Computed values

B20 MnSi (space group P213)
functional: r2SCAN, at 300 K with vibrations
r2SCAN volume at 300 K including vibrational effects: 11.96 Å³ per atom
expt.: volume 11.84 Å³/atom (diffraction)

TlTi3Te6 (space group P-3m1)
functional: r²SCAN
r.m.s. velocity on the Fermi surface: 3.64 10⁵ m/s
Drude plasma frequency for E ∥ a: 2.99 eV
plasma frequency ωp along b: 2.99 eV
plasma frequency ωp along c: 0.52 eV

BiSe2 (space group C2/m), carriers: holes
functional: HSE06
smallest eigenvalue of the hole effective mass tensor (HSE06, spin-orbit interaction neglected): 0.19 m₀
non-SOC HSE06 hole mass in the direction of largest mass: 1.97 m₀
assured m*_DOS,h (HSE06, no SOC): 0.63 m₀
valence band complexity factor Nv*K* from HSE06 without spin-orbit coupling: 3.2
assured Nv*K* for holes (HSE06, no SOC): 3.2
minimum vertical separation between the two highest valence bands near the VBM (HSE06 without SOC): 0.13 eV

Cs2AgNbTe4 (space group Fddd)
functional: r2SCAN+rVV10
calculated electronic band gap: 1.46 eV

BiScO3 (space group C2/c)
functional: DD-RSH-CAM with spin-orbit coupling
calculated electronic band gap: 4.25 eV

Zr4FePt(3 1 0) surface (space group I422)
functional: r²SCAN
vacuum work function: 3.75 eV

Cu2GaAlS4(1 1 0) surface (space group I-4)
functional: r2SCAN+rVV10
surface energy: 0.75 J/m2

BiInO2 (space group P63/mmc)
functional: r2SCANh
magnetic moment per atom: 0.00 μB/atom